DFT results

Crystal  Space group  Case  measured  Functional  Result
TiNb3Al2C2  P3m1  +2.4% biaxial strain in the (0001) plane, other dimensions held  -  PBE  D(E) averaged from about 0.2 eV below to about 0.2 eV above EF 0.431 states/eV per atom
WMo2VTe8  Pm, No. 6  +0.5% biaxial strain parallel to (001)  -  PBE+D3(BJ)  D(E) averaged from about 0.4 eV below to about 0.4 eV above EF 0.366 states/eV per atom; E_strained − E_unstrained 0.623 meV/atom; mean in-plane stress σ∥ (positive = tensile) 0.821 GPa
chalcopyrite magnesium silicon nitride  -  -  MgSiN2 (Pna21): smallest direct gap 6.35 eV (film, optical transmittance)  HSE06  calculated smallest valence-to-conduction band gap at the same k-point 4.937 eV
NaLiO  F-43m  -  -  GW (G0W0 from PBE)  calculated smallest valence-to-conduction band gap at the same k-point 4.893 eV